Computed values

As measured, GeO2 (P3221) has a band gap of 6.6 eV (hexagonal, quartz type). α-quartz GeO2 (space group P3221) was studied in LDA, where its theoretical smallest direct gap equals 3.467 eV.
As measured, bulk Si3N4 (cubic spinel, Fd-3m) has a band gap of 4.8 eV (powder, soft X-ray absorption and emission spectroscopy). the β-Si3N4 (0001) surface (4.4 Å thin film) was studied in HSE06@PBE, where its theoretical smallest direct gap equals 2.828 eV.
Experimentally, Mg0.5Zn0.5O (alloy, P63mc) has a band gap of 4.5 eV (film). Within HSE06, the ordered Mg0.5Zn0.5O (11-20) surface (space group P3m1, trigonal) (6.6 Å thin film) is found to have a theoretical smallest direct gap of 3.818 eV.
Within r²SCAN, ordered Ga0.2Al0.8As (space group Imm2, orthorhombic) is found to have a theoretical smallest direct gap of 1.859 eV.
the Ge (0 0 1) surface (H-capped slab of thickness 4.3 Å) was studied in LDA, where its theoretical smallest direct gap equals 2.078 eV.
Within LDA, a two-dimensional crystal of ordered WS1.5Se0.5 (space group Pmn2_1, orthorhombic) (2 monolayers) is found to have a theoretical smallest direct gap of 1.281 eV.
When GaSe (P63mc) is measured, the band gap is 3.5 eV (film, 1 layer, 77 K, scanning tunnelling spectroscopy). A sheet of δ-GaSe (space group P63mc) (1 layer) was studied in PBEsol+D3(BJ), where its theoretical smallest direct gap equals 2.407 eV.
Measurements on bulk SiO2 (P42/mnm) find an optical gap of 8.75 eV (single crystal, 290 K, optical absorption threshold). Within LDA, the rutile-type SiO2 (1 1 0) surface (14.7 Å thin film) is found to have a theoretical smallest direct gap of 3.841 eV.